Simulation summary

According to optB86b-vdW, InSnF3 in P-3 has a crystallographic density D_x of 4.60 g cm⁻³ and an energy relative to competing phases of 61 meV per atom.
According to r²SCAN, silicon containing 10^20 boron atoms per cm³ and grown at 1200 °C (remark: an upper limit) has a log10 of the compensating charge concentration in cm⁻³ of 12.
At the the study of a defect (r²SCAN+rVV10, against HSE06's band edges) level, interstitial H (H_i) in orthorhombic K3SbS4 shows a defect formation enthalpy at mid-gap E_F under the growth conditions most favourable to the defect of 1.44 eV.
According to r²SCAN, NbAs2 in C2/m has a volume of 18.2 Å3/atom. In the lab, it shows a volume of 18.01 Å³/atom (295 K, diffraction).
At the r²SCAN+rVV10 level, hafnium mercury carbide (Hf2HgC) in No. 194 shows a net magnetization of 0.00 μ_B/atom.
At the HSE06+D3 level, mercury aluminum telluride (HgAl2Te4) in No. 121 shows a volume of 30.2 Å3/atom.
According to band-to-band tunnelling in the simulated diode, from HSE06-matched PBE bands, a 0.97 µm thick Ga3InP4 layer with a doping concentration of 1 × 10¹⁶ cm⁻³ (remark: an upper limit) has a log10(J_tunnel) at V_BR of -20 A/cm².
At the r²SCAN+rVV10 level, L12 ThRh3 shows a formation energy from the elements of -0.73 eV atom⁻¹. In experiments on ThRh3 (Pm-3m), the formation enthalpy is -321.7 kJ/mol, or -0.8335 eV/atom (cubic, 298 K).